{"compound": "C3H4KN7O", "space_group": "P21", "method": "r2SCAN and r2SCAN+rVV10", "electronic permittivity": 2.65, "ionic permittivity": 1.72, "refractive index": 1.63, "birefringence": 0.332, "reflectance below the gap": 0.057, "electronic polarisability [Å³ per formula unit]": 14.3}
{"compound": "barium silver zirconium sulfide BaAg₂ZrS₄", "space_group": "I222, No. 23", "method": "HSE06", "electronic permittivity": 6.03, "refractive index": 2.46, "birefringence": 0.076, "reflectance below the gap": 0.177, "electronic polarisability [Å³ per formula unit]": 29.6}
{"compound": "potassium lutetium sulfide KLuS₂", "space_group": "R-3m, No. 166", "method": "r2SCAN", "electronic permittivity": 4.53, "ionic permittivity": 6.41, "refractive index": 2.13, "birefringence": 0.257, "reflectance below the gap": 0.130, "electronic polarisability [Å³ per formula unit]": 12.8}
{"compound": "As2Se5", "space_group": "Fdd2", "method": "r2SCAN and r2SCAN+rVV10", "electronic permittivity": 6.38, "ionic permittivity": 0.89, "refractive index": 2.53, "birefringence": 0.196, "reflectance below the gap": 0.187, "electronic polarisability [Å³ per formula unit]": 32.8, "lab value": "As2Se5 (amorphous, glass): refractive index 2.653 (at 5000 nm)"}
{"compound": "MnSe₂O₅", "space_group": "Pbcn, No. 60", "method": "r2SCAN+U and HSE06", "electronic permittivity": 3.49, "ionic permittivity": 5.71, "refractive index": 1.87, "birefringence": 0.061, "reflectance below the gap": 0.092, "electronic polarisability [Å³ per formula unit]": 12.5}
{"compound": "CaTiSi2O7", "space_group": "C2", "method": "HSE06", "electronic permittivity": 3.41, "refractive index": 1.85, "birefringence": 0.043, "reflectance below the gap": 0.089, "electronic polarisability [Å³ per formula unit]": 13.4}
{"compound": "iridium bromide IrBr₃", "space_group": "C2/m, No. 12", "method": "HSE06", "electronic permittivity": 4.97, "refractive index": 2.23, "birefringence": 0.359, "reflectance below the gap": 0.145, "electronic polarisability [Å³ per formula unit]": 14.2}
{"compound": "barium zinc oxide BaZnO₂", "space_group": "P3₁21, No. 152", "method": "r2SCAN", "electronic permittivity": 3.88, "ionic permittivity": 9.72, "refractive index": 1.97, "birefringence": 0.012, "reflectance below the gap": 0.106, "electronic polarisability [Å³ per formula unit]": 7.85}
{"compound": "phenakite-type BeP₂N₄", "method": "HSE06", "electronic permittivity": 4.12, "refractive index": 2.03, "birefringence": 0.024, "reflectance below the gap": 0.115, "electronic polarisability [Å³ per formula unit]": 7.88}
{"compound": "BaZr₄(AsO₄)₆", "space_group": "R-3, No. 148", "method": "HSE06", "electronic permittivity": 2.93, "refractive index": 1.71, "birefringence": 0.022, "reflectance below the gap": 0.069, "electronic polarisability [Å³ per formula unit]": 53.1}
{"compound": "BaTe₂O₆", "space_group": "Cmcm, No. 63", "method": "HSE06", "electronic permittivity": 3.95, "refractive index": 1.99, "birefringence": 0.248, "reflectance below the gap": 0.109, "electronic polarisability [Å³ per formula unit]": 15.7}
{"compound": "rubidium potassium molybdenum fluoride Rb₂KMoF₆", "space_group": "Fm-3m, No. 225", "method": "r2SCAN+U and HSE06", "remark": "has imaginary modes", "electronic permittivity": 2.07, "refractive index": 1.44, "birefringence": 0.000, "reflectance below the gap": 0.032, "electronic polarisability [Å³ per formula unit]": 11.8, "highest polar longitudinal frequency [cm-1]": 544}
{"compound": "4H-SnS₂", "space_group": "P6₃mc, No. 186", "method": "r2SCAN and r2SCAN+rVV10", "electronic permittivity": 6.65, "ionic permittivity": 6.34, "refractive index": 2.58, "birefringence": 0.469, "reflectance below the gap": 0.195, "electronic polarisability [Å³ per formula unit]": 10.8, "lab value": "SnS2 (CdI2 type, P-3m1): size of the birefringence 0.69 (single crystal, at 690 nm); SnS2 (P-3m1): electronic permittivity 5.7 (along c, infrared reflectivity), refractive index 2.16 (along c)"}
{"compound": "monoclinic NaSbS₂", "method": "HSE06", "electronic permittivity": 6.55, "refractive index": 2.56, "birefringence": 0.575, "reflectance below the gap": 0.192, "electronic polarisability [Å³ per formula unit]": 15.1}
{"compound": "aluminum iridium fluoride AlIrF₆", "space_group": "R-3, No. 148", "method": "HSE06", "electronic permittivity": 2.46, "refractive index": 1.57, "birefringence": 0.014, "reflectance below the gap": 0.049, "electronic polarisability [Å³ per formula unit]": 7.06}
{"compound": "LaInOSe2", "space_group": "P4/nmm", "method": "HSE06", "electronic permittivity": 7.19, "refractive index": 2.68, "birefringence": 0.065, "reflectance below the gap": 0.209, "electronic polarisability [Å³ per formula unit]": 18.5}
{"compound": "NaAlTe2", "space_group": "I4/mcm", "method": "HSE06", "electronic permittivity": 6.65, "refractive index": 2.58, "birefringence": 0.283, "reflectance below the gap": 0.195, "electronic polarisability [Å³ per formula unit]": 17.9}
{"compound": "InAlVF6", "space_group": "P312", "method": "r2SCAN+U and HSE06", "electronic permittivity": 2.37, "ionic permittivity": 8.31, "refractive index": 1.54, "birefringence": 0.001, "reflectance below the gap": 0.045, "electronic polarisability [Å³ per formula unit]": 10.6}
{"compound": "aluminum tantalum oxide AlTaO₄", "space_group": "C2/m, No. 12", "method": "r2SCAN", "electronic permittivity": 3.65, "ionic permittivity": 7.44, "refractive index": 1.91, "birefringence": 0.087, "reflectance below the gap": 0.098, "electronic polarisability [Å³ per formula unit]": 7.89}
{"compound": "WSe2", "space_group": "P-6m2", "method": "r2SCAN and r2SCAN+rVV10", "electronic permittivity": 11.6, "ionic permittivity": 0.12, "refractive index": 3.40, "birefringence": 1.312, "reflectance below the gap": 0.298, "electronic polarisability [Å³ per formula unit]": 11.6, "lab value": "WSe2 (P63/mmc): refractive index 4.5; WSe2 (layered, uniaxial, P63/mmc): size of the birefringence 1.34 (at 1550 nm, optically negative, spectroscopic ellipsometry)"}
{"compound": "InGaTeO₆", "space_group": "P-31c, No. 163", "method": "HSE06", "electronic permittivity": 3.80, "refractive index": 1.95, "birefringence": 0.089, "reflectance below the gap": 0.104, "electronic polarisability [Å³ per formula unit]": 11.8}
{"compound": "SrMn(AsO4)2", "space_group": "C2/m", "method": "HSE06", "electronic permittivity": 3.70, "refractive index": 1.92, "birefringence": 0.124, "reflectance below the gap": 0.100, "electronic polarisability [Å³ per formula unit]": 17.8}
{"compound": "Cu₃(AsO₄)₂", "space_group": "P-1, No. 2", "method": "HSE06", "electronic permittivity": 3.58, "refractive index": 1.89, "birefringence": 0.184, "reflectance below the gap": 0.095, "electronic polarisability [Å³ per formula unit]": 17.0, "lab value": "Cu3(AsO4)2 (lammerite, P21/c): refractive index 1.9 (at 589 nm)"}
{"compound": "Cd2Sn2AsP3", "space_group": "C2", "method": "r2SCAN and r2SCAN+rVV10", "electronic permittivity": 11.4, "ionic permittivity": 2.70, "refractive index": 3.37, "birefringence": 0.063, "reflectance below the gap": 0.294, "electronic polarisability [Å³ per formula unit]": 38.3}
{"compound": "AgAlSiTe₄", "space_group": "I-4, No. 82", "method": "r2SCAN and r2SCAN+rVV10", "electronic permittivity": 8.69, "ionic permittivity": 1.76, "refractive index": 2.95, "birefringence": 0.003, "reflectance below the gap": 0.243, "electronic polarisability [Å³ per formula unit]": 36.5}
{"compound": "Na₅Tm₄Si₄O₁₆F", "space_group": "I-4, No. 82", "method": "r2SCAN", "electronic permittivity": 2.95, "ionic permittivity": 8.39, "refractive index": 1.72, "birefringence": 0.014, "reflectance below the gap": 0.070, "electronic polarisability [Å³ per formula unit]": 32.7}
{"compound": "CaFe2O4-type BaLa₂O₄", "method": "r2SCAN", "electronic permittivity": 4.22, "ionic permittivity": 23.8, "refractive index": 2.05, "birefringence": 0.041, "reflectance below the gap": 0.119, "electronic polarisability [Å³ per formula unit]": 15.5}
{"compound": "scheelite-type YVO₄", "method": "r2SCAN", "electronic permittivity": 4.60, "ionic permittivity": 11.0, "refractive index": 2.14, "birefringence": 0.093, "reflectance below the gap": 0.132, "electronic polarisability [Å³ per formula unit]": 9.22, "lab value": "YVO4 (I41/amd): size of the birefringence 0.2225 (single crystal, at 633 nm, 298 K); YVO4 (zircon type, I41/amd): refractive index 1.98 (at 589 nm, synthetic)"}
{"compound": "Zn₄SiS₆", "space_group": "Cc, No. 9", "method": "r2SCAN", "electronic permittivity": 5.63, "ionic permittivity": 4.47, "refractive index": 2.37, "birefringence": 0.025, "reflectance below the gap": 0.166, "electronic polarisability [Å³ per formula unit]": 31.4}
{"compound": "BaZnS2", "space_group": "Pnma", "method": "HSE06", "electronic permittivity": 4.66, "refractive index": 2.16, "birefringence": 0.070, "reflectance below the gap": 0.135, "electronic polarisability [Å³ per formula unit]": 13.5}
{"compound": "BaMnO(BO₃)", "space_group": "Pnma, No. 62", "method": "HSE06", "electronic permittivity": 3.70, "refractive index": 1.92, "birefringence": 0.171, "reflectance below the gap": 0.100, "electronic polarisability [Å³ per formula unit]": 10.1}
{"compound": "zircon-type TmVO₄", "method": "r2SCAN", "electronic permittivity": 4.02, "ionic permittivity": 7.29, "refractive index": 2.01, "birefringence": 0.186, "reflectance below the gap": 0.112, "electronic polarisability [Å³ per formula unit]": 9.18}